Computed values

crystal & space group & measured & method & volume [Å³/atom] \\
\hline
CoFe & P4/nmm & CoFe (Pm-3m): volume = 11.66 Å³/atom (diffraction) & DFT (PBEsol) & 10.8 \\